According to LAK, Cu2HfVO4 (P4/mmm) has a net magnetic moment μ of 0.4 μB per atom.
At the PBEsol+D3(BJ) level, GeSiCSn (Pmn21) (uniaxial strain ∥ [001]: +2%) shows a calculated band-gap energy of 0.0 eV.
According to PBEsol+D3(BJ), B2 MgAg (Pm-3m) (at 6 GPa) has an electronic density of states near the Fermi level (within about 0.2 eV) of 0.252 states/eV per atom and an avg. Fermi velocity v_F of 13.55 10⁵ m/s.
According to PBEsol+D3(BJ), 2H-stannic sulfide (P-3m1) (ε_biax = +2% in the (0001) plane) has a strain energy of 6.770 meV/atom and a ⟨σ_∥⟩ (tension positive) of 2.538 GPa.
According to MACE-MPA-0 (machine-learned potential), lutetium orthotantalate (P21) has a K_0 of 191 GPa.
According to PBE0@PBE, α-trigermanium tetranitride has a calculated E_g^dir of 4.723 eV.
According to DFT-PBE, CuNb (P4/nmm) has an electronic density of states near the Fermi level (within about 0.2 eV) of 0.988 states/eV per atom and an avg. Fermi velocity v_F of 3.070 10⁵ m/s.
At the DFT (LDA) level, zinc germanium dinitride (P-6m2) (P = 12 GPa) shows a V/N of 11 Å³/atom. When ZnGeN2 (Pna21) at ambient pressure is measured, the volume is 11.40 Å³/atom (diffraction).